Experimentally, C6H14Cl2N2O2Zn (P-1) at ambient pressure has a volume of 11.14 Å³/atom (150 K, diffraction). According to rVV10, C6H14Cl2N2O2Zn (space group P-1) (pressure: 6 GPa) has a cell volume per atom of 8.3 Å³ per atom.

According to r2SCAN+D3(BJ), HfS3SeW (space group R3m) has a cell volume per atom of 20.5 Å³ per atom.

According to DFT (PBEsol), PdNiInSn (space group P4mm) has a cell volume per atom of 17.3 Å³ per atom.

As measured, Co2Sn (P63/mmc) has a volume of 12.62 Å³/atom (diffraction). According to DFT (PBEsol), Co2Sn (space group P63/mmc) has a cell volume per atom of 13.2 Å³ per atom.

According to DFT (r2SCAN), ZrSnSi2O8 (space group I-4) (-1.5% biaxial strain in the (001) plane) has a cell volume per atom of 9.7 Å³ per atom.

At the PET-MAD-S 1.6+D3(BJ) (machine-learned potential) level, As2Ba3S8 (space group P-3m1) ((0001) plane strained biaxially by -0.75%) shows a cell volume per atom of 26.1 Å³ per atom.

At the PET-OMat-S (machine-learned potential) level, ZrIrAs (space group P-43m) shows a cell volume per atom of 20.4 Å³ per atom.

According to DFT (PBEsol), TiV5W2 (space group I4/mmm) has a cell volume per atom of 14.0 Å³ per atom.

At the MS-B86bl level, N2NbTa (space group P-3m1) shows a cell volume per atom of 10.8 Å³ per atom.

According to DFT (PBEsol), BaCd2P2 (space group P-3m1) ((11-20) plane strained biaxially by +3%) has a cell volume per atom of 25.8 Å³ per atom.

According to HSE06+D3, Ga8S3Se5 (space group P3m1) (pressure: 2 GPa) has a cell volume per atom of 22.3 Å³ per atom.

According to DFT (r2SCAN), Ir2NiRu5 (space group R-3m) has a cell volume per atom of 13.8 Å³ per atom.

At the PET-OMat-S (machine-learned potential) level, In2Ge5 (space group R-3m) shows a cell volume per atom of 22.4 Å³ per atom.

At the r2SCAN+rVV10 level, RhFe7 (space group Fm-3m) shows a cell volume per atom of 12.4 Å³ per atom.

According to r2SCAN+rVV10, NbTiW4CN5 (space group Pm) has a cell volume per atom of 10.1 Å³ per atom.

According to DFT (PBEsol), MgPd4O8 (space group R-3m) has a cell volume per atom of 12.4 Å³ per atom.

According to GFN1-xTB (tight binding), Rh8Cu (space group I4/mmm) has a cell volume per atom of 14.3 Å³ per atom.

According to PET-OMat-S (machine-learned potential), CuF4Pt (space group Immm) (uniaxially strained by +3% along [100]) has a cell volume per atom of 13.9 Å³ per atom.

According to DFT (PBEsol), MoSn3S6Se2 (space group C2/m) (at 3 GPa) has a cell volume per atom of 21.7 Å³ per atom.

According to DFT (LDA), CuInPdZr (space group F-43m) has a cell volume per atom of 16.2 Å³ per atom.

According to HISS, Ni2O7Y2 (space group Fd-3m) has a cell volume per atom of 10.4 Å³ per atom.

At the MACE-MPA-0 (machine-learned potential) level, CaS4Sr (space group C2/m) shows a cell volume per atom of 25.5 Å³ per atom.

According to DFT (PBEsol), Au6TiY (space group P1) has a cell volume per atom of 17.8 Å³ per atom.

At the mBEEF level, Co2MoNi3 (space group P-6m2) shows a cell volume per atom of 11.5 Å³ per atom.